At the GW (G0W0 from r²SCAN) level, chalcopyrite MgSiAs2 (space group I-42d) shows a theoretical largest Eg near the Fermi energy of 1.787 eV and a theoretical HOMO-LUMO gap of 1.787 eV. Experiment gives MgSiAs2 (I-42d) an optical gap of 1.83 eV (at an unstated temperature).
According to DFT-r2SCAN, Bi2O2Se (space group I4/mmm) has a theoretical largest Eg near the Fermi energy of 0.831 eV and a theoretical HOMO-LUMO gap of 0.831 eV.
At the DFT-HSE06 level, a neutral Te-on-Cd antisite in CdZn3Se2Te2 (space group R3m) (32-atom cell) shows a theoretical largest Eg near the Fermi energy of 1.084 eV and a theoretical HOMO-LUMO gap of 1.084 eV.
At the TASK level, B5P2As2Sb (space group R3m) shows a theoretical largest Eg near the Fermi energy of 0.581 eV and a theoretical HOMO-LUMO gap of 0.581 eV.